Calculated properties

1. beta-InSe: HSE06 hybrid DFT calculated minimum direct band gap 1.082 eV [measured: band gap = 1.34 eV (as the energy of the lowest free exciton, at 17 K, by optical absorption, on a single crystal)]